- rhombohedral bismuth triselenide (R-3m): LAK calculated least direct gap 1.02 eV; vs experiment: band gap = 0.3 eV (quintuple-layer structure, ARPES)
- Tl2Te3 (Cc), on the r2SCAN+rVV10 structure: DD-r2SCANH calculated least direct gap 1.09 eV; vs experiment: Tl2Te3 (C2/c): band gap = 0.7 eV
- CdCl2-type iron(II) chloride: B3LYP calculated least direct gap 3.42 eV
- dysprosium ferrite orthoferrite: r2SCAN0 (remark: 4f levels left out) calculated least direct gap 5.13 eV; vs experiment: DyFeO3 (Pnma): band gap = 2.1 eV (nanostructure)
- tetragonal Ba4 Ga5 Li1 Se12 (P-421c), geometry: r2SCAN-rVV10: LC-ωPBE calculated least direct gap 7.65 eV
- monoclinic Ba2 Cu1 O6 Te1 (C2/m): vdW-DF-cx calculated least direct gap 0.51 eV
- cubic barium difluoride: rVV10 calculated least direct gap 6.37 eV; vs experiment: smallest direct gap = 11.0 eV (far-UV reflectance)
- lithium strontium aluminum fluoride (LiSAF): vdW-DF3-opt2 calculated least direct gap 7.37 eV; vs experiment: optical gap = 10.4 eV (optical absorption edge)
- EuMnO3 (Pnma): B3LYP calculated least direct gap 2.61 eV
- alpha-calcium dihydride: rev-vdW-DF2 calculated least direct gap 3.76 eV
- cubic nickel monoxide, using the r2SCAN+U-optimized structure: HISS calculated least direct gap 6.15 eV; vs experiment: NiO (R-3m): band gap = 3.5 eV (4 K, optical reflectivity)
- cubic chromium mononitride, geometry optimized with r2SCAN: G₀W₀@r2SCAN+U calculated least direct gap 1.99 eV